| crystal | symmetry | case | method | remark | result | experiment |
|---|---|---|---|---|---|---|
| orthorhombic BaCu₂O₃ | Cmmm | biaxially strained by +1% in the (001) plane | r²SCAN | - | calculated band gap 0.00 eV | - |
| tetragonal MgSe₅Sn₄ | I4/m | - | HSE06 | - | volume 26.3 Å³/atom | - |
| Ba2MnGa2O6 | R-3m | at 5 GPa | SCAN | - | net moment 0.27 μB/atom | - |
| rhombohedral CuS₂Sc | R-3m | - | RPA@r²SCAN | - | energy of formation -1.49 eV/atom | - |
| monoclinic C₂HfN₂TaZr₂ | C2/m | - | HSE06 | - | energy of formation -1.35 eV/atom | - |
| rhombohedral B₂BiKO₆ | R-3 | - | HSE06 | - | bulk modulus 55 GPa | - |
| LaNi2AsN | Cmcm | +4.5% shear strain between [001] and [010] | PBEsol | - | density of states within about 0.2 eV of the Fermi level 0.701 states/eV per atom; energy relative to the unstrained cell 6.798 meV/atom; shear stress 3.379 GPa | - |
| orthorhombic Cu₂Ni₂Sn₃ | Amm2 | - | PET-OMat-S (machine-learned potential) | without LO-TO splitting | top optical phonon 215 cm-1 | - |
| orthorhombic Bi₃CsK | Fmmm | - | LDA | - | calculated band gap 0.00 eV | - |
| monoclinic Ag₂AuIn₄ | C2/m | - | r²SCAN | without LO-TO splitting | top optical phonon 159 cm-1 | - |
| Pt5Ge | Cmmm | - | PET-OMat-S (machine-learned potential) | - | lowest optical phonon at the zone centre (negative if imaginary) 30.68 cm⁻¹ | - |
| tetragonal chromium monocarbide | I4₁/amd | - | PBEsol+DMFT | - | largest lasting moment of a d shell in the paramagnet 0.508 μB; largest instantaneous moment of a d shell 1.934 μB; mass enhancement of the quasiparticles 1.521 | - |
| monoclinic C₇H₁₂Cl₆N₆O₆ | C2 | - | r²SCAN+D4 | - | volume 11.6 Å³/atom | volume 12.30 Å³/atom (295 K, diffraction) |
| orthorhombic BiSe₄V | Pnna | - | PBEsol | - | volume 23.4 Å³/atom | - |
| rhombohedral Ag₃BiNaRb₂Sb | R3m | - | HSE06 | - | energy of formation -0.28 eV/atom | - |
| tetragonal CaCoGe₂Ni | I-4m2 | - | PBEsol+DMFT | - | largest lasting moment of a d shell in the paramagnet 0.349 μB; largest instantaneous moment of a d shell 1.419 μB; mass enhancement of the quasiparticles 1.436 | - |
| tetragonal Ba₇Bi₂O₂Sc | I4/mmm | - | r²SCAN | - | calculated band gap 0.00 eV | - |
| tetragonal MnPt₄Zn | P4/mmm | - | PET-OMat-S (machine-learned potential) | not the ground state | elastic constant C44 74.67 GPa; Poisson's ratio (Hill average) 0.344; longitudinal speed of sound in a polycrystal 3.949 km/s; transverse speed of sound in a polycrystal 1.925 km/s; elastic Debye temperature 261.3 K | - |
| trigonal S₃SeVW | P3m1 | under an applied pressure of 8 GPa | LDA | - | density of states within about 0.4 eV of the Fermi level 0.422 states/eV per atom; largest spin moment on one atom 0.027 μB | - |
| Cu4SnPbS4Se2 | Cm | on the lattice of Cu4PbGeS4Se2 | PBEsol | - | density of states within about 0.4 eV of the Fermi level 0.345 states/eV per atom | - |
| monoclinic MgMnO₈W₂ | P2 | ↑↑↓ spin order | TASK | - | calculated band gap 1.95 eV | - |
| trigonal C₅NbSi₂Ti₂ | P3m1 | - | MACE-MPA-0 (machine-learned potential) | - | elastic constant C44 46.25 GPa; Poisson's ratio (Hill average) 0.334; longitudinal speed of sound in a polycrystal 7.401 km/s; transverse speed of sound in a polycrystal 3.693 km/s; elastic Debye temperature 534.2 K | - |
| RbMnBiCl6 | P312 | on the lattice of CsMnBiCl6 | TASK | - | net moment 0.56 μB/atom | - |
| tetragonal CePtSi | I4₁md | - | r²SCAN | - | density of states within about 0.2 eV of the Fermi level 1.564 states/eV per atom | - |